[DFT (PBEsol)] Ti4HfN5 (space group R-3m, #166), ε_biax = -1% in the (0001) plane: atomic volume = 9.6 Å³/atom
[DFT (PBE)] TaFeCa2O6 (space group I4/m, #87) (remark: not the ground state): atomic volume = 12.1 Å³/atom
[MACE-MPA-0 (machine-learned potential)] La2CoAlO6 (space group P4/mmm), +1% biaxial strain in the (100) plane: atomic volume = 11.5 Å³/atom
[rev-vdW-DF2] ReNbS2Se2 (space group P-6m2, #187), -2% uniaxial strain parallel to [1-100]: atomic volume = 19.7 Å³/atom
[DFT (PBE)] barium monoferrite (Fe2BaS4), ε_biax = +2.4% in the (001) plane: atomic volume = 23.4 Å³/atom
[DFT (PBE)] cubic perovskite HfCaO3 (space group Pm-3m, #221), pressure: 12 GPa: atomic volume = 13.1 Å³/atom
[DFT (PBE)] Ni2AlFe (space group P4/mmm), +3% uniaxial strain along [001]: atomic volume = 11.8 Å³/atom
[PBE+D3] wurtzite InN (space group P63mc): atomic volume = 16.0 Å³/atom; vs experiment: volume = 15.39 Å³/atom (diffraction)
[rev-vdW-DF2] MgSnO2 (space group P4/nmm, #129): atomic volume = 14.9 Å³/atom
[DFT (PBEsol)] WTiO5 (space group Pmn2_1, #31), pressure: 15 GPa: atomic volume = 12.1 Å³/atom
[CHGNet 0.3.0+D3(BJ) (machine-learned potential)] Ga6AlInP8 (space group Pm), -0.8% uniaxial strain along [010]: atomic volume = 20.6 Å³/atom
[PET-MAD-S 1.6 (machine-learned potential)] Nb3Ta3AsP5 (space group Cm, #8): atomic volume = 16.1 Å³/atom